Comparing methods with experiment: bulk modulus

monazite CePO4. Calculations give 128 GPa with DFT (LDA), 115 GPa with DFT-PBEsol and 114 GPa with DFT-HSE06. Measurements give 121 GPa (polycrystal).

berthierite (FeSb2S4) (Pnma). Calculations give 32.7 GPa with DFT-r2SCAN. Measurements give 37.2 GPa (single crystal, 295 K, single-crystal X-ray diffraction to 8 GPa).

Nd3Ga5O12 (Ia-3d). Calculations give 170 GPa with DFT-r2SCAN. Measurements give 166.97 GPa (garnet, cubic, 293 K, adiabatic, from single-crystal elastic constants, ultrasonic pulse).

matlockite-type BaIF (P4/nmm). Calculations give 19 GPa with DFT-HSE06, 29 GPa with DFT-r2SCAN and 33.64 GPa with DFT-PBEsol. Experiment gives 36 GPa (powder, high-pressure X-ray diffraction) and 47 GPa.

UO2 (Fm-3m). Calculations give 200 GPa with DFT-PBE, 221 GPa with DFT-PBEsol and 237 GPa with DFT (LDA). Measurements give 212 GPa (cubic, 293 K, polycrystal average from single-crystal data) and 210 GPa (angle-dispersive high-pressure XRD).

Ba2TiSi2O8 (P4bm). Calculations give 88 GPa with DFT-HSE06, 87 GPa with DFT-PBEsol and 90 GPa with DFT-r2SCAN. Experiment gives 56.9 GPa (fresnoite, 298 K, adiabatic, constant electric field) and 77.6 GPa (fresnoite, 298 K, adiabatic).

Ru3Sn7 (Im-3m). Calculations give 120 GPa with DFT-r2SCAN. Measurements give 118.1 GPa (powder, synchrotron X-ray diffraction in a diamond anvil cell below 8 GPa).

B1 RbCl. Calculations give 16.8 GPa with DFT-r2SCAN, 15.1 GPa with DFT-HSE06 and 15.1 GPa with PBE0. In the lab it is 15.6 GPa (ultrasonic) and 16.21 GPa (NaCl structure, 298 K, from single-crystal elastic constants).